Calculated properties

Within LDA, Cu2Lu2S5 in P42/m is found to have a density of states within about 0.4 eV of the Fermi level of 0.301 states/eV per atom.

AsCl5 in C2/m (external pressure of 0.5 GPa) was studied in r²SCANh, where its calculated band gap equals 2.22 eV.

Within r2SCAN, ordered ZnS0.25Se0.75 in Pmc21 is found to have an energy relative to the Pmn21 order of 0.730 meV/atom.

CoGeTi in P-62m was studied in TM, where its magnetic moment equals 0.11 μB/atom.

Within PET-OMat-S (machine-learned potential), Cu2LiP2Sm in P-3m1 is found to have a volume of 15.5 Å³/atom.

NaO3Sb in Cmcm was studied in PBEsol, where its volume equals 11.6 Å³/atom. In the lab, NaO3Sb (R-3) shows a volume of 12.92 Å³/atom (diffraction).

Within PBEsol, Ga4La3Sn2 in C2/m is found to have a formation energy of -0.74 eV/atom.

AlCuTi2 in Pmmm (external pressure of 4 GPa) was studied in PBEsol, where its volume equals 14.3 Å³/atom.

Hf2NiSi4Ta in Pmm2 was studied in HSE06, where its density of states within about 0.2 eV of the Fermi level equals 0.364 states/eV per atom.

Au3Mn2Pd3 in Pmmm was studied in MACE-MPA-0 (machine-learned potential), where its bulk modulus equals 143 GPa.

Cl8Hg2K2Pd in C2/m ((100) plane strained biaxially by -1.5%) was studied in r2SCAN, where its volume equals 26.3 Å³/atom.

A two-dimensional crystal of Se6Sn2Ti was studied in r2SCAN, where its ionization potential equals 6.03 eV.

Within HSE12, FeBi3O7 in C2221 (remark: not the ground state) is found to have a calculated band gap of 0.00 eV.

Within AM05, MoTa4Ti in F-43m is found to have a calculated band gap of 0.00 eV.

Within r2SCAN, Ca2CuO6Ru in R3 (lattice fixed to that of Ca2RuAgO6) (remark: doubtful) is found to have a magnetic moment of 0.10 μB/atom.

Within PBEsol, AuBiPb in F-43m is found to have a density of states within about 0.2 eV of the Fermi level of 0.390 states/eV per atom.